Simulation summary

1. Cu2O [Pn-3m], +0.5% uniaxial strain along [001]: PBE+D3(BJ) (remark: without LO-TO splitting) highest Γ-point phonon frequency 641 1/cm; vs lab value: unstrained Cu2O (cuprite, Pn-3m): highest zone-centre phonon = 605 cm⁻¹ (single crystal, infrared reflectance with Kramers-Kronig transformation)
2. LiBi [P4/mmm]: DFT (PBEsol) (remark: without LO-TO splitting) highest Γ-point phonon frequency 269 1/cm
3. AlB2-type molybdenum diboride, at 12 GPa: PET-MAD-S 1.6 (machine-learned potential) (remark: without LO-TO splitting) highest Γ-point phonon frequency 898 1/cm
4. gray tin (tin), +0.5% (001) biaxial strain: DFT (PBE) (remark: without LO-TO splitting) highest Γ-point phonon frequency 180 1/cm; vs lab value: Sn (alpha-Sn, diamond structure, Fd-3m): highest zone-centre phonon = 197 cm⁻¹ (film, Raman spectroscopy)
5. Si (silicon), at 2 GPa: PET-OMAD-S (machine-learned potential) (remark: without LO-TO splitting) highest Γ-point phonon frequency 517 1/cm; vs lab value: Si (diamond cubic, Fd-3m) at ambient pressure: highest zone-centre phonon = 520 cm⁻¹ (single crystal, micro-Raman)
6. cubic Li2AgAl [F-43m, #216]: DFT (PBEsol) (remark: without LO-TO splitting) highest Γ-point phonon frequency 407 1/cm
7. trigonal Hf2N2S [P-3m1, #164], at 12 GPa: DFT (PBEsol) (remark: without LO-TO splitting) highest Γ-point phonon frequency 675 1/cm
8. hcp silver, at 3 GPa: SCC-DFTB (tight binding) (remark: without LO-TO splitting) highest Γ-point phonon frequency 109 1/cm
9. zinc-blende InP [F-43m]: DFT-LDA (remark: without LO-TO splitting) highest Γ-point phonon frequency 303 1/cm; vs lab value: highest zone-centre phonon = 308.2 cm⁻¹ (zincblende, 4.2 K, quoted from earlier work)
10. trigonal PtRh [P-3m1, #164]: DFT (PBEsol) (remark: without LO-TO splitting) highest Γ-point phonon frequency 233 1/cm
11. cubic LiRhIn2 [Fm-3m, #225]: DFT (PBEsol) (remark: without LO-TO splitting) highest Γ-point phonon frequency 341 1/cm
12. rhombohedral TiZrVC2 [R3m, #160]: DFT (PBEsol) (remark: without LO-TO splitting) highest Γ-point phonon frequency 659 1/cm
13. hcp yttrium, +1.5% biaxial strain in (0001), no Poisson relaxation: MEAM (force field) (remark: without LO-TO splitting) highest Γ-point phonon frequency 133 1/cm
14. cubic potassium bismuthide, at 0.5 GPa: DFT (PBEsol) (remark: without LO-TO splitting) highest Γ-point phonon frequency 116 1/cm
15. hexagonal Ir2CS [P63/mmc, #194]: DFT (PBEsol) (remark: without LO-TO splitting) highest Γ-point phonon frequency 380 1/cm
16. cubic CoCuAl2 [Fm-3m, #225]: DFT (PBEsol) (remark: without LO-TO splitting) highest Γ-point phonon frequency 331 1/cm
17. rutile SnO2 [P42/mnm], -1% biaxial strain in the (001) plane: MACE-MPA-0+D3(BJ) (machine-learned potential) (remark: without LO-TO splitting) highest Γ-point phonon frequency 745 1/cm; vs lab value: unstrained SnO2 (rutile, P42/mnm): highest zone-centre phonon = 777 cm⁻¹ (single crystal, B2g mode)
18. rocksalt scandium monosulfide: r2SCAN meta-GGA (remark: without LO-TO splitting) highest Γ-point phonon frequency 316 1/cm
19. tetragonal GaBAs2 [P-4m2, #115]: PET-OMAD-S (machine-learned potential) (remark: without LO-TO splitting) highest Γ-point phonon frequency 597 1/cm
20. Pt2CuIn [P4/mmm]: r2SCAN meta-GGA (remark: without LO-TO splitting) highest Γ-point phonon frequency 193 1/cm
21. tetragonal Ti2RuCu [P4/mmm, #123]: SevenNet-l3i5 (machine-learned potential) (remark: without LO-TO splitting) highest Γ-point phonon frequency 269 1/cm
22. δ-hafnium nitride, +1.6% strain applied along the [110] axis: r2SCAN meta-GGA (remark: without LO-TO splitting) highest Γ-point phonon frequency 497 1/cm
23. rhombohedral ordered Mg0.5Zn0.5O [R-3m, #166]: PET-OMAD-S (machine-learned potential) (remark: without LO-TO splitting) highest Γ-point phonon frequency 535 1/cm
24. antifluorite magnesium stannide, +1.5% (001) biaxial strain: PET-MAD-S 1.6 (machine-learned potential) (remark: without LO-TO splitting) highest Γ-point phonon frequency 225 1/cm; vs lab value: unstrained Mg2Sn (antifluorite, Fm-3m): highest zone-centre phonon = 221 cm⁻¹ (ceramic, 300 K, Raman spectroscopy)
25. B20 TcSi: PET-OMAD-S (machine-learned potential) (remark: without LO-TO splitting) highest Γ-point phonon frequency 441 1/cm
26. β′-MgAg, at 10 GPa: EAM (force field) (remark: without LO-TO splitting) highest Γ-point phonon frequency 287 1/cm
27. perovskite potassium magnesium fluoride [Pm-3m, #221]: DFT (PBEsol) (remark: without LO-TO splitting) highest Γ-point phonon frequency 471 1/cm; vs lab value: highest zone-centre phonon = 456.7 cm⁻¹ (single crystal, infrared reflectivity at room temperature)
28. kotulskite (PdTe) [P63/mmc], at 2 GPa: DFT (PBE) (remark: without LO-TO splitting) highest Γ-point phonon frequency 176 1/cm
29. hcp cadmium: DFT (PBEsol) (remark: without LO-TO splitting) highest Γ-point phonon frequency 104 1/cm
30. rhombohedral B2AsSb [R3m, #160], at 2 GPa: DFT (PBEsol) (remark: without LO-TO splitting) highest Γ-point phonon frequency 688 1/cm
31. wurtzite zinc sulfide, +2.25% biaxial strain in (0001), no Poisson relaxation: Stillinger-Weber (force field) (remark: without LO-TO splitting) highest Γ-point phonon frequency 455 1/cm; vs lab value: unstrained ZnS (F-43m): highest zone-centre phonon = 277.5 cm⁻¹ (16 K, Raman scattering)
32. tetragonal MoPd3 [I4/mmm, #139]: r2SCAN meta-GGA (remark: without LO-TO splitting) highest Γ-point phonon frequency 222 1/cm